PBE predicts that orthorhombic Ta3MoCo2 (space group Fmm2) has a mean atomic volume of 15.2 Å³/atom.

PBE predicts that tetragonal ordered Sn0.5Si0.5O2 (space group I41md) has a mean atomic volume of 10.4 Å³/atom.

SevenNet-l3i5 (machine-learned potential) predicts that trigonal Al6C3SeS2 (space group P31m) has a mean atomic volume of 16.4 Å³/atom.

PET-OMat-S (machine-learned potential) predicts that α-quartz SiO2 has a mean atomic volume of 13.3 Å³/atom. As measured, it has a volume of 12.58 Å³/atom (diffraction).